Within AM05, WC-type HfN (remark: doubtful: it includes the strain energy of another functional's geometry) is found to have an enthalpy of formation of -1.6 eV/atom. As measured, HfN (Fm-3m) has a formation enthalpy of -373.6 kJ/mol (298 K, Kubaschewski thermochemical tables).

ScNbC2 [P4/mmm, no. 123] was studied in DFT (PBE), where its enthalpy of formation equals -0.7 eV/atom.

Al4TeSe2S [P3m1, no. 156] was studied in PBE+D3, where its enthalpy of formation equals -0.6 eV/atom.

Mg2PCl [P-6m2, no. 187] was studied in PET-OMat-S (machine-learned potential), where its enthalpy of formation equals -1.0 eV/atom.

NiFe [R-3m, no. 166] was studied in optB88-vdW (remark: doubtful: it includes the strain energy of another functional's geometry), where its enthalpy of formation equals 0.0 eV/atom.

WNbCSi [R3m, no. 160] was studied in SevenNet-l3i5 (machine-learned potential), where its enthalpy of formation equals -0.3 eV/atom.

Ru2AuGa [P4/mmm, no. 123] was studied in LAK, where its enthalpy of formation equals 0.1 eV/atom.

Within MACE-MPA-0+D3(BJ) (machine-learned potential), LaNbO4 [P-4m2, no. 115] is found to have an enthalpy of formation of -3.0 eV/atom.

H4FeNiO4 [P2/m, no. 10] was studied in rVV10, where its enthalpy of formation equals -1.0 eV/atom.

NaZnBO3 [C2/c, no. 15] was studied in SevenNet-l3i5+D3(BJ) (machine-learned potential), where its enthalpy of formation equals -1.9 eV/atom.

Within SevenNet-0 (machine-learned potential), NbMo3 [P-1, no. 2] is found to have an enthalpy of formation of -0.1 eV/atom.

Within DFT-LDA, CuAu-ordered Ga2AsSb [P-4m2, no. 115] is found to have an enthalpy of formation of -0.2 eV/atom.

YAlO3 [Imma, no. 74] was studied in r2SCAN meta-GGA, where its enthalpy of formation equals -3.6 eV/atom. In the lab, YAlO3 (perovskite, Pnma) shows a formation enthalpy of -1813.4 kJ/mol, or -3.7589 eV/atom (298 K).

Within DFT (PBE), PbBF4I [F-43m, no. 216] is found to have an enthalpy of formation of -2.2 eV/atom.

gamma-Ge3N4 was studied in r2SCAN+D3(BJ) (remark: doubtful: it includes the strain energy of another functional's geometry), where its enthalpy of formation equals -0.1 eV/atom. When Ge3N4 (phase not stated) is measured, the formation enthalpy is -15.1 kcal/mol (298 K).

TiNiAl [Amm2] was studied in DFT (PBE) (remark: doubtful: it includes the strain energy of another functional's geometry), where its enthalpy of formation equals -0.5 eV/atom.

GeSi2C3 [P6_3mc, no. 186] was studied in SevenNet-0 (machine-learned potential), where its enthalpy of formation equals 0.0 eV/atom.

TlCuZrS3 [Cmcm, no. 63] was studied in DFT (PBE), where its enthalpy of formation equals -1.0 eV/atom.

Within r2SCAN+D3(BJ), TiPt3SSe7 [Pm, no. 6] is found to have an enthalpy of formation of -0.6 eV/atom.

W6Mo [Fmmm, no. 69] was studied in PET-OMat-S (machine-learned potential), where its enthalpy of formation equals 0.0 eV/atom.

YInN2 [R-3m, no. 166] was studied in DFT (PBE) (remark: doubtful: it includes the strain energy of another functional's geometry), where its enthalpy of formation equals -0.7 eV/atom.

CsIF2 [R-3m, no. 166] was studied in r2SCAN meta-GGA (remark: doubtful: it includes the strain energy of another functional's geometry), where its enthalpy of formation equals -2.0 eV/atom.

anatase-type ZrO2 was studied in rSCAN (remark: doubtful: it includes the strain energy of another functional's geometry), where its enthalpy of formation equals -3.8 eV/atom. Experiment gives ZrO2 (phase not stated) a formation enthalpy of -1101.3 kJ/mol (298 K).

Within rev-vdW-DF2, SnNb2S6 [P-3m1, no. 164] is found to have an enthalpy of formation of -0.9 eV/atom.